DFT results

ZnGaSnBi3 (Imm2, no. 44); HSEsol; computed band gap Eg: 0.00 eV
SrAg4Zn (P-6m2), +1% biaxial strain in the (0001) plane; PBEsol (remark: doubtful); electronic density of states near the Fermi level (within about 0.2 eV): 0.447 states/eV per atom
Li2Ta2Se3S (P3m1); PBEsol; ε(0): 15.4
KLiSe (P4/nmm, no. 129); MACE-MPA-0 (machine-learned potential); formation enthalpy: -1.23 eV atom⁻¹
SrCaTi4O10 (P1, no. 1); WC; computed smallest valence-to-conduction band gap at the same k-point: 2.941 eV
ScAgAlSn (Pmmm); r2SCAN; formation enthalpy: -0.37 eV atom⁻¹
cadmium ferrite (CdFe2O4) (Imma, no. 74), with the lattice vectors of MgFe2O4; PBEsol+DMFT; largest paramagnetic-state d-shell local moment at long times: 4.691 μ_B; highest instantaneous on-site magnetic moment of the d electrons: 4.720 μ_B
Np2S5 (P42/nmc, no. 137); rVV10 (remark: doubtful: the k-mesh, or the interpolation on it, may be too coarse); net spin moment: 0.86 Bohr magnetons per atom
RaCrS2 (P4/nmm, no. 129), +4.5% (001) biaxial strain, out-of-plane dimension fixed; LDA; ΔE vs. the undeformed cell: 47.37 meV per atom; half-trace of the in-plane stress tensor (compression negative): 6.436 GPa
Au3Sn4 (R-3m, no. 166); optB88-vdW; formation enthalpy: -0.02 eV atom⁻¹
Hf3ZrO2Te2 (P3m1, no. 156); PBEsol; lowest zone-center optical phonon frequency (negative if imaginary): 58.98 cm-1
SrCoS2 (P4/nmm, no. 129); r2SCAN (remark: doubtful: the cells may be in different spin or electronic states, so their differences needn't come from the stated change); formation enthalpy: -1.30 eV atom⁻¹
C26H18Se2 (P-1, no. 2); HSE06+D3; atomic volume: 10.7 Å³/atom [lab value: volume = 11.06 Å³/atom (292 K, diffraction)]
vanadium monocarbide (VC) (Cmcm, no. 63), with the lattice vectors of VB; PBEsol; average nearest-neighbor distance: 2.033 Å; mean distance between the carbon site and the 2 closest atoms: 2.076 Å
Ti4SnS7Se3 (P3m1, no. 156), with the lattice vectors of Hf4SnS7Se3; r2SCAN+D3(BJ); average nearest-neighbor distance: 2.519 Å; mean distance between the titanium site and the 6 closest atoms: 2.509 Å
Ti4AuHgC2 (P-6m2, no. 187); PET-OMAD-S (machine-learned potential); VRH shear modulus G: 67.96 GPa; Hill-averaged Young's modulus: 176.5 GPa; elastic modulus C11: 254.6 GPa; elastic modulus C12: 94.22 GPa; elastic modulus C13: 88.07 GPa; elastic modulus C33: 264.0 GPa